Calculated properties

compound & space group & case & functional & result & experiment \\
\hline
rhombohedral Mg2AsCl & No. 160 & +1.5% uniaxial strain parallel to [0001] & TASK & calculated smallest direct gap 1.970 eV & - \\
tetragonal ordered Sn0.5Ge0.5O2 & No. 109 & +3% equibiaxial strain in (001) & GGA-PBEsol & calculated smallest direct gap 0.893 eV & - \\
monoclinic BiSbS3 & No. 12 & - & r2SCAN+D3(BJ) & density 5.487 g/cm³; mean distance to the nearest neighbour 2.540 Å; lattice constant a 14.40 Å; lattice constant b 3.857 Å; lattice constant c 9.369 Å; β of the conventional cell 96.57 ° & - \\
palmierite-type Ba3Nb2O8 & - & +4.5% uniaxial strain parallel to [1-100] & HSE06@PBE & calculated band gap 6.05 eV & - \\
tetragonal ordered Ba0.5Ca0.5TiO3 & No. 123 & -0.8% uniaxial strain parallel to [110] & GGA-PBE & volume 12.3 Å³ per atom & - \\
Mg2Pb & Fm-3m & +2% uniaxial strain along [110] & r2SCAN+D3(BJ) & volume 26.6 Å³ per atom & unstrained Mg2Pb (Fm-3m): volume = 26.62 Å³/atom (diffraction) \\
trigonal ordered ZnS0.5Se0.5 & No. 156 & - & Stillinger-Weber (force field) & volume 21.3 Å³ per atom & - \\
trigonal gallium scandium nitride (Ga2ScN3) & No. 156 & - & GGA-PBEsol & density 5.087 g/cm³; mean distance to the nearest neighbour 1.969 Å; lattice constant a 3.259 Å; lattice constant c 8.037 Å; mean distance from the Sc site to its 4 nearest neighbours 2.054 Å & - \\